{"compound": "Sc6MgB8N3", "space_group": "P-3m1", "method": "r2SCAN meta-GGA", "volume [Å³/atom]": 10.4}
{"compound": "CuScInS4", "space_group": "Imma", "method": "r2SCAN+rVV10", "volume [Å³/atom]": 20.2}
{"compound": "MoIr2", "space_group": "Pmmn", "method": "r2SCAN meta-GGA", "volume [Å³/atom]": 14.6}
{"compound": "LiPbZrVO6", "space_group": "R3", "method": "r2SCAN meta-GGA", "volume [Å³/atom]": 12.1}
{"compound": "half-Heusler MgAuSn", "method": "r2SCAN+rVV10", "volume [Å³/atom]": 22.0, "observed": "volume = 21.95 Å³/atom (diffraction)"}
{"compound": "RbBa3O2", "space_group": "P21/m", "method": "r2SCAN meta-GGA", "volume [Å³/atom]": 53.8}
{"compound": "Mn3Ta6O11", "space_group": "P-3m1", "method": "r2SCAN+U", "volume [Å³/atom]": 12.2}
{"compound": "Mg4Ti2O3N3", "space_group": "P-3m1", "method": "r2SCAN meta-GGA", "volume [Å³/atom]": 9.5}
{"compound": "NiGa2O4 (nickel gallium oxide)", "space_group": "Imma", "method": "r2SCAN+U", "volume [Å³/atom]": 10.3}
{"compound": "Bi2HfO4S", "space_group": "P21/c", "method": "r2SCAN+rVV10", "volume [Å³/atom]": 15.2}
{"compound": "ordered In0.5Ga0.5Te0.5Se0.5", "space_group": "R3m", "method": "HSE06+D3", "volume [Å³/atom]": 28.6}
{"compound": "ScAsO3", "space_group": "R-3", "method": "vdW-DF-cx", "volume [Å³/atom]": 14.6}
{"compound": "Sr3Cd2O5", "space_group": "R-3m", "method": "r2SCAN meta-GGA", "volume [Å³/atom]": 15.3}
{"compound": "Zn5Ga12O2N14", "space_group": "Pm", "method": "r2SCAN meta-GGA", "volume [Å³/atom]": 12.1}
{"compound": "RhBO3", "space_group": "P6322", "method": "r2SCAN meta-GGA", "volume [Å³/atom]": 9.2}
{"compound": "ScZr4B6C2", "space_group": "R-3m", "method": "r2SCAN meta-GGA", "volume [Å³/atom]": 11.1}
{"compound": "SrScSi", "space_group": "P4/nmm", "method": "DFT (PBEsol)", "volume [Å³/atom]": 26.3}
{"compound": "GaAs (gallium monoarsenide)", "method": "HSE06+D3", "volume [Å³/atom]": 22.1, "observed": "volume = 22.59 Å³/atom (diffraction)"}
{"compound": "Cu3GaAl2O6", "space_group": "P-3m1", "method": "r2SCAN meta-GGA", "volume [Å³/atom]": 10.2}
{"compound": "ScSiS3", "space_group": "R-3", "method": "r2SCAN+rVV10", "volume [Å³/atom]": 21.1}
{"compound": "BeSi3As2", "space_group": "I-4m2", "method": "r2SCAN meta-GGA", "volume [Å³/atom]": 19.4}
{"compound": "MgCuGe", "space_group": "P4/nmm", "method": "DFT (PBEsol)", "volume [Å³/atom]": 16.2}
{"compound": "TiNbO3N", "space_group": "Amm2", "method": "r2SCAN+U", "volume [Å³/atom]": 11.2}
{"compound": "SiTe", "space_group": "R3m", "method": "r2SCAN+rVV10", "volume [Å³/atom]": 24.9}
{"compound": "Rh6Sn5Bi", "space_group": "P31m", "method": "r2SCAN meta-GGA", "volume [Å³/atom]": 19.6}
{"compound": "Na6Ho8O12(O2)3", "space_group": "P21/c", "method": "r2SCAN0", "volume [Å³/atom]": 13.3}
{"compound": "YAgSnTe3", "space_group": "Imm2", "method": "HSEsol", "volume [Å³/atom]": 29.3}
{"compound": "Hf3TiRu4", "space_group": "Im-3m", "method": "r2SCAN meta-GGA", "volume [Å³/atom]": 16.3}
{"compound": "Cu2HgSnSe2S2", "space_group": "C2", "method": "r2SCAN meta-GGA", "volume [Å³/atom]": 22.9}
{"compound": "Be2Si2C3", "space_group": "I-4m2", "method": "r2SCAN+rVV10", "volume [Å³/atom]": 8.7}
{"compound": "La4Mg2P3S2", "space_group": "P-3m1", "method": "r2SCAN+rVV10", "volume [Å³/atom]": 24.3}
{"compound": "NaCd11In2", "space_group": "Ibam", "method": "r2SCAN meta-GGA", "volume [Å³/atom]": 24.3}